Simulation summary

When RbCl (Fm-3m) is measured, the bulk modulus is 18.7 GPa (4.2 K). r2SCAN gives RbCl in R3m, #160 a bulk modulus B0 of 17 GPa.